First-principles data

According to PET-OMat-S (machine-learned potential), the (001) surface of C54 TiSi2 (Fddd) (6.3 Å film) has a surface energy of 1.72 J/m². According to DFT (PBE), the (11-20) surface plane of BaCO₃ (R3m, rhombohedral) (t_film = 5.4 Å) has a calculated smallest direct gap of 3.996 eV. At the DFT (PBEsol) level, a Se dopant on a F site (Se_F) in rutile-type MnF₂ (on 1 of 16 sublattice sites) shows a lattice constant a of 4.910 Å, a lattice constant c of 3.302 Å and a mean distance from the doped site to its 3 nearest neighbours of 2.367 Å. Measurements on InP (F-43m) find a work function of 4.65 eV ((110) face). At the DFT (PBEsol) level, the (110) surface plane of rock-salt InP (Fm-3m, cubic) (t_film = 9.8 Å) shows a work function of 4.66 eV. According to DFT (PBEsol), ordered InGaMg₀.₅Cd₀.₅O₄ (Cm, monoclinic) has an energy of formation of -1.84 eV per atom. According to DFT-LDA, CuGaS₂ (Cm, monoclinic) (-1% biaxial strain in the (10-10) plane) has a density of states within about 0.4 eV of the Fermi level of 0.191 states/eV per atom. According to r2SCAN meta-GGA, ordered Cd₀.₇₅Hg₀.₂₅Se (Pm, monoclinic) (remark: doubtful: it includes the strain energy of another functional's geometry) has an energy of formation of -0.62 eV per atom. According to DFT (PBEsol), the (010) surface plane of ordered Ta₀.₂₅Nb₀.₇₅As₀.₂₅P₀.₇₅ (Cm, monoclinic) (t_film = 6.7 Å) has a mean distance to the nearest neighbour of 2.460 Å, a distance between the film's outermost nuclei of 5.553 Å and a shortest distance between two atoms of 2.391 Å. At the optB88-vdW level, a sheet of Sn2SSe3 (Pc) (1 layer) (remark: doubtful) shows a mean electron mass of 0.33 electron masses. According to MACE-MPA-0 (machine-learned potential), a neutral Ba vacancy (V_Ba) in cubic perovskite BaTiO₃ (35-atom supercell, elemental reference states) has a defect formation energy of 7.87 eV. According to DFT (PBEsol), the (110) surface plane of TiW₆ (C2/m, monoclinic) (t_film = 8.6 Å) has a surface energy of 3.77 J/m². At the r2SCAN meta-GGA level, BaPbGe2 (C2/m) shows an energy of formation of -0.30 eV per atom. According to optB86b-vdW, a free-standing 2D crystal of ordered Mo₀.₇₅W₀.₂₅S₂ has an ionization potential of 6.06 eV. At the DFT (PBE) level, MoW₂O₉ (Cmmm, orthorhombic) shows an elastic Debye temperature of 594.2 K. At the DFT-LDA level, the (010) surface plane of WMo₂ (Cmmm, orthorhombic) (t_film = 13.2 Å) shows a mean distance to the nearest neighbour of 2.643 Å, a distance between the film's outermost nuclei of 10.86 Å and a shortest distance between two atoms of 2.612 Å. According to DFT (PBEsol), Li₃Ag₂ (P4/mmm, tetragonal) has a lattice constant a of 3.172 Å, a lattice constant c of 15.75 Å, a density of 4.957 g/cm³, a mean distance to the nearest neighbour of 2.720 Å and a shortest distance between two atoms of 2.694 Å. According to DFT (PBE), the (001) surface plane of BaSi (Cmcm, orthorhombic) (t_film = 22.5 Å) has a density of states at the Fermi level of 0.291 states/eV per atom. According to DFT (PBE), a Bi dopant on a Sn site (Bi_Sn) in SnSi₂Ge₃ (I-4m2, tetragonal) (on 1 of 5 sublattice sites) has a lattice constant a of 4.121 Å, a lattice constant c of 17.55 Å, a mean distance from the doped site to its 4 nearest neighbours of 2.745 Å and a change in volume per atom of 1.679 %. At the DFT-LDA level, a Zr dopant on a vanadium site (Zr_V) in rock-salt VC (on 1 of 16 sublattice sites) shows a density of states within about 0.4 eV of the Fermi level of 0.548 states/eV per atom. According to DFT (PBE), an In dopant on a Rh site (In_Rh) (site 1 of 2) in Rh₃IrO₈ (C2/m, monoclinic) (on 1 of 6 sublattice sites) (remark: doubtful) has a substitution energy of -0.77 eV. According to DFT-LDA, the (100) surface plane of CoNi₂Si₆ (Immm, orthorhombic) (t_film = 5.7 Å) has a work function of 5.08 eV. According to DFT-LDA, the (010) surface plane of TiSiO₄ (Cmmm, orthorhombic) (t_film = 12.5 Å) has an ionization potential of 7.95 eV. According to DFT (PBE), the (100) surface plane of Co₂Cu (I4/mmm, tetragonal) (t_film = 6.4 Å) has a net moment of 1.16 μB per atom. At the MACE-MPA-0 (machine-learned potential) level, the (110) surface plane of LiGaO₂ (P4/mmm, tetragonal) (t_film = 4.2 Å) shows a surface energy of 0.24 J/m².